Calculated properties

| crystal | space group | system | method | result | experimental value |
|---|---|---|---|---|---|
| zirconium germanate | Cmmm | - | r²SCAN | average electron effective mass 0.40 m_e | - |
| AuScSr2O6 | Fm-3m | fixed Ba2ScAuO6 cell | r2SCAN+D3(BJ) | εs 45 | - |
| Zn3AuPd2 | P4/mmm | biaxially strained by +0.5% in the (001) plane | optB86b-vdW | calculated energy gap 0.0 eV | - |
| BaSF | C2/m | - | HSE | mean atomic volume 23 Å³ per atom | volume 22.68 Å³/atom (293 K, diffraction) |
| KHO | Cmc2_1 | - | MACE-MPA-0 (machine-learned potential) | mean atomic volume 15 Å³ per atom | KHO (P21/c): volume 14.04 Å³/atom (diffraction) |
| FeIn3 | P42/mnm | on the lattice of RuIn3 | HISS | near-Fermi-level density of states (DOS, window half-width ≈ 0.4 eV) 0.302 states/eV per atom; spin polarization ratio near the Fermi energy 18.41 %; highest spin magnetic moment among all atomic sites 2.871 μB | - |
| PdLaGe2Si | I4mm | biaxially strained by +1% in the (100) plane | MACE-MPA-0 (machine-learned potential) | mean atomic volume 20 Å³ per atom | - |
| MgSe | P42/mnm | +1.6% biaxial strain in the (100) plane, other dimensions held | evGW@r2SCAN | calculated energy gap 4.8 eV | unstrained MgSe (zincblende, F-43m): band gap 4.0 eV |